| Crystal | Symmetry | Case | Method | Remark | Average volume per atom [Å3/atom] | expt. |
|---|---|---|---|---|---|---|
| intermetallic NiCo6Pt | P-6m2 | - | DFT (LDA) | - | 11 | - |
| In2Ga2STe5 | Cm | +3% isotropic strain within the (100) plane | DFT-r2SCAN | - | 35 | - |
| chromium molybdenum boride CrMoB4 | P6/mmm | - | PET-OMat-S (machine-learned potential) | - | 8 | - |
| intermetallic HfFe2 | Fd-3m | ↑↑ spin arrangement | DFT-PBEsol | - | 14 | - |
| Ti4Ru6Bi2SbAs | Cm | - | DFT-r2SCAN | - | 17 | - |
| LiHfCoGe | F-43m | - | DFT-r2SCAN | - | 13 | - |
| La8Sc2Sb2SeS3 | C2/m | - | DFT-r2SCAN | - | 30 | - |
| copper tin antimonide CuSn6Sb2 | P-62m | - | DFT-r2SCAN | - | 26 | - |
| cadmium mercury sulfide CdHgS2 | Pna21 | +0.75% isotropic strain within the (001) plane | Stillinger-Weber (force field) | - | 25 | - |
| La4CoNi3O10 | P-1 | - | DFT-r2SCAN | - | 13 | - |
| intermetallic Ba4Pt | Pm-3m | - | r2SCAN+rVV10 | - | 51 | - |
| intermetallic Hf4TiW | Amm2 | - | PET-OMat-S (machine-learned potential) | - | 20 | - |
| titanium antimonide Ti5Sb | Cmmm | - | MACE-MPA-0 (machine-learned potential) | doubtful: it relaxed to a cell whose proportions differ from the given one's by over 8% | 18 | - |
| niobium vanadium silicide Nb2V2Si3 | C2/m | - | DFT-PBEsol | - | 14 | - |
| Ba2SnTiO6 | P4/mmm | started as P4/mmm | WC | - | 13 | - |
| intermetallic Pd2AgCu3 | Fddd | - | MACE-MPA-0 (machine-learned potential) | - | 14 | - |
| lanthanum gold sulfide LaAuS2 | Pnnm | - | DFT-PBEsol | - | 24 | - |
| Mo2CrRuN4 | P3m1 | P3m1 order with 4% unlike pairs | PET-OMat-S (machine-learned potential) | - | 10 | - |
| silver(I) oxide (Ag2O) | Fd-3m | - | r2SCAN+rVV10 | - | 35 | Ag2O (Pn-3m): volume = 17.50 Å³/atom (diffraction) |
| intermetallic Cs5KBi2 | P-6m2 | - | SevenNet-0 (machine-learned potential) | - | 56 | - |
| intermetallic Mn3Co | P63/mmc | - | DFT-PBEsol | - | 10 | - |
| cesium barium cadmium sulfide Cs2BaCd2S4 | C2/m | - | DFT-HSE06 | - | 33 | - |
| CaGa2Se2Te2 | Cccm | +3.6% isotropic strain within the (001) plane | PET-OMAD-S (machine-learned potential) | - | 29 | - |
| chalcopyrite ZnSiP2 | I-42d | -1.6% biaxial strain in the (110) plane | PET-OMat-S (machine-learned potential) | - | 19 | - |